Calculated properties

PET-OMat-S (machine-learned potential) gives trigonal Sn$_{2}$HgSeTe$_{2}$ [P3m1, #156] (remark: doubtful: the cell is unstable against strain in DFT) a single-crystal elastic constant C11 of 51.20 GPa, a single-crystal elastic constant C12 of 39.46 GPa, a single-crystal elastic constant C13 of 36.57 GPa, a single-crystal elastic constant C33 of 55.57 GPa and a single-crystal elastic constant C44 of -5.64 GPa.

GFN1-xTB (tight binding) predicts that hexagonal Sn [P6$_{3}$/mmc, #194] has a Hill shear modulus of 19.09 GPa, an E$_{VRH}$ of 51.62 GPa, a single-crystal elastic constant C11 of 84.54 GPa, a single-crystal elastic constant C12 of 46.35 GPa, a single-crystal elastic constant C13 of 42.97 GPa and a single-crystal elastic constant C33 of 90.16 GPa. Experimentally, Sn (I41/amd) has a Young's modulus of 45 GPa (approximate). Experimentally, Sn (tetragonal, I41/amd) has a shear modulus of 18.4 GPa.

DFT-PBE predicts that tetragonal CdZn$_{3}$S$_{2}$Te$_{2}$ [P$\bar{4}$m2, #115] has a calculated band gap of 0.77 eV.

DFT-PBE predicts that tetragonal Ba$_{2}$FeNbO$_{6}$ [P4/mmm, #123] (remark: not the ground state) has a magnetic moment of 0.39 μB/atom.

DFT-PBEsol predicts that hexagonal TaNb$_{2}$C$_{3}$ [P$\bar{6}$m2, #187] (remark: doubtful: the average over energy may be far from the value at the Fermi level itself, and can even change the other way) has a mean density of states in a window of roughly ±0.4 eV centred on E$_{F}$ of 0.426 states/eV per atom.

mBJ gives monoclinic GeC$_{3}$O$_{8}$ [C2, #5] (+3% uniaxial deformation along [100], cell otherwise fixed) a direction-averaged hole mass m$_{h}$ (harmonic mean) of 2.721 m0.

GFN1-xTB (tight binding) gives monoclinic GeSi$_{2}$N$_{4}$ [P2$_{1}$/m, #11] (uniaxial [001] strain of +1.6%) a conduction-band effective mass of 0.91 m0.

MS2 gives monoclinic SnSi$_{4}$C$_{2}$Ge$_{3}$ [Cm, #8] a mean density of states in a window of roughly ±0.2 eV centred on E$_{F}$ of 0.036 states/eV per atom.

DFT-PBEsol predicts that Au3Al2GaS6 [Cm] has a ⟨d⟩ from the S site to its 4 NNs of 2.431 Å.

Stillinger-Weber (force field) gives trigonal Zn$_{2}$SSe [P3m1, #156] (uniaxial [11$\bar{2}$0] strain of +1%) a V/N of 21.5 Å3/atom.

DFT-PBE predicts that rhombohedral CoNiO$_{2}$ [R$\bar{3}$m, #166] ((0001) in-plane biaxial strain of -3.6%, no out-of-plane cell relaxation) has an average distance from each atom to its closest neighbor of 2.046 Å, a shortest Co–neighbor distance in the first coordination shell of 2.070 Å and a distance from Co to its farthest first-shell neighbor of 2.070 Å.

DFT-PBE gives trigonal La$_{3}$YO$_{6}$ [P3m1, #156] a cell parameter a of 3.882 Å, a lattice parameter c of 12.23 Å, a crystal density of 6.257 g/cc, an average distance from each atom to its closest neighbor of 2.385 Å, a shortest La–neighbor distance in the first coordination shell of 2.328 Å and a distance from La to its farthest first-shell neighbor of 2.681 Å.

DFT (LDA) gives orthorhombic Cs$_{2}$HgS$_{2}$ [Pbam, #55] (+2.4% biaxial strain parallel to (010)) a conduction-band effective mass of 0.47 m0.

revTPSS gives monoclinic TiRuNi$_{2}$Si$_{8}$ [P2/m, #10] (external pressure of 4 GPa) a mean density of states in a window of roughly ±0.4 eV centred on E$_{F}$ of 0.296 states/eV per atom.

MACE-MPA-0 (machine-learned potential) predicts that tetragonal Ba$_{2}$NbTaO$_{6}$ [P4/mmm, #123] has a lowest zone-center optical phonon frequency (negative if imaginary) of 78.04 1/cm.

DFT-r2SCAN gives rhombohedral Cr$_{2}$S$_{3}$ [R$\bar{3}$, #148] (lattice parameters set to Cr$_{2}$Se$_{3}$ values) a largest single-site spin moment (m$_{max}$) of 3.287 μ_B. Experiment gives unstrained Cr2S3 (β, R-3) an ordered moment of 1.36 μB (for Cr, 4.2 K, Cr II site).

SevenNet-0 (machine-learned potential) gives monoclinic W$_{3}$MoSi$_{8}$ [C2/m, #12] (external pressure of 8 GPa) a V/N of 13.2 Å3/atom.

EAM (force field) predicts that PdCoNi6 [R-3m] (at 10 GPa) has a V/N of 10.9 Å3/atom.

DFT-r2SCAN gives tetragonal Ca$_{3}$In$_{2}$ [P4/mbm, #127] a V/N of 31.7 Å3/atom.

rVV10 predicts that GaB2N2Sb [Cm] (at 2 GPa) has a cell parameter a of 6.793 Å, a unit-cell parameter b of 7.035 Å, a lattice parameter c of 4.966 Å, a crystal density of 3.754 g/cc, an average distance from each atom to its closest neighbor of 1.591 Å and a shortest Ga–neighbor distance in the first coordination shell of 1.980 Å.

DFT-PBE gives orthorhombic MgCd$_{3}$S$_{4}$ [Amm2, #38] (uniaxial [001] strain of -4.5%) a cell parameter a of 4.226 Å, a unit-cell parameter b of 8.443 Å, a lattice parameter c of 11.18 Å, a crystal density of 4.079 g/cc, an average distance from each atom to its closest neighbor of 2.509 Å and a shortest Mg–neighbor distance in the first coordination shell of 2.472 Å.

DFT-r2SCAN predicts that tetragonal KLaHf$_{2}$S$_{6}$ [P4/mmm, #123] (remark: doubtful: the cell is unstable against strain in DFT) has a single-crystal elastic constant C44 of 25.77 GPa, a Poisson's ratio (Hill) of 0.297, a polycrystalline P-wave velocity of 5.178 km/s, a polycrystalline transverse sound velocity of 2.781 km/s and a θ$_{D}$ from elastic constants of 319.6 K.

DFT-PBE gives orthorhombic In$_{2}$Ga$_{4}$AlP$_{7}$ [Imm2, #44] a conduction-band effective mass of 0.18 m0.

DFT-PBE predicts that fluorite MgF2 [Fm-3m] has a crystal density of 3.341 g/cc, an average distance from each atom to its closest neighbor of 2.158 Å, a cell parameter a of 4.985 Å and a ⟨d⟩ from the Mg site to its 8 NNs of 2.158 Å. When MgF2 (P42/mnm) is measured, the density is 3.127 g/cm³ (298 K).

DFT-PBEsol gives tetragonal WO$_{3}$ [P4/ncc, #130] (external pressure of 8 GPa) (remark: without LO-TO splitting) a highest Γ-point phonon frequency of 1089 1/cm.

DFT-PBE predicts that monoclinic Al$_{2}$TaNbO$_{8}$ [Cm, #8] ((001) in-plane biaxial strain of -3%, no out-of-plane cell relaxation) has an energy relative to the unstrained structure of 27.75 meV per atom and an average in-plane normal stress (+ tensile, − compressive) of -12.39 GPa.

PET-OMat-S (machine-learned potential) predicts that tetragonal KGdIr$_{2}$S$_{6}$ [P4/mmm, #123] has a lowest zone-center optical phonon frequency (negative if imaginary) of -65.80 1/cm.

DFT-PBEsol predicts that L10 FePd has a mean density of states in a window of roughly ±0.2 eV centred on E$_{F}$ of 0.629 states/eV per atom, an average band velocity magnitude at E$_{F}$ of 4.906 10⁵ m/s, a spin polarization near the Fermi level of -57.84 % and a largest single-site spin moment (m$_{max}$) of 2.858 μ_B. As measured, FePd (P4/mmm) has an ordered moment of 3.01 μB (for Fe, extrapolated from room temperature to 0 K, by neutron diffraction).

PBE+U gives orthorhombic Gd$_{2}$Fe$_{2}$CoSi$_{9}$ [Cmcm, #63] a largest single-site spin moment (m$_{max}$) of 6.900 μ_B.

AM05 predicts that tetragonal Mg$_{2}$SSe [P$\bar{4}$m2, #115] has a calculated band gap of 2.81 eV.

MACE-MPA-0 (machine-learned potential) predicts that tetragonal KLaHfSnO$_{6}$ [P4mm, #99] (+3.6% biaxial strain parallel to (001)) has an energy relative to the unstrained structure of 31.39 meV per atom and an average in-plane normal stress (+ tensile, − compressive) of 9.464 GPa.

PET-OMAD-S (machine-learned potential) predicts that orthorhombic Ti$_{2}$NbAl$_{5}$ [Pmm2, #25] has a bulk modulus B$_{0}$ of 113 GPa.